DFT results

MoSTe, sheet, +1.5% biaxial strain in its plane; Stillinger-Weber (force field); energy relative to the unstrained cell 4.357 meV/atom; mean in-plane stress, positive in tension 1.371 N/m
tetragonal HfO2, ε_biax = -1.2% in the (001) plane; AM05; computed band gap 4.64 eV; vs observed: unstrained HfO2 (phase not stated): band gap = 5.5 eV (bulk)
trigonal Pd2Co7Sn3 (P3m1, No. 156); PBEsol; volume 13.4 Å³/atom
TlLaMoO5 (P4/nmm), at 3 GPa; vdW-DF-C09; volume 15.7 Å³/atom
orthorhombic Pb3SeO6 (Cmcm, No. 63), constrained to the Pb3SO6 lattice; LDA; computed smallest direct gap 1.750 eV
NaLiCu2O4 (P-1), +1% biaxial strain in the (010) plane; PBE; lattice constant a 3.475 Å; lattice constant b 5.140 Å; lattice constant c 5.300 Å; density 4.108 g/cm³; mean distance to the nearest neighbour 1.952 Å; shortest distance from Li to its first shell of neighbours 2.146 Å
alpha-SnS (Pnma, No. 62), ε_biax = -3% in the (100) plane; rev-vdW-DF2; volume 23.5 Å³/atom; vs observed: unstrained SnS (Pnma): volume = 24.19 Å³/atom (diffraction)
cubic GaP; HSE03; computed smallest direct gap 2.688 eV; vs observed: smallest direct gap = 2.9 eV (0 K)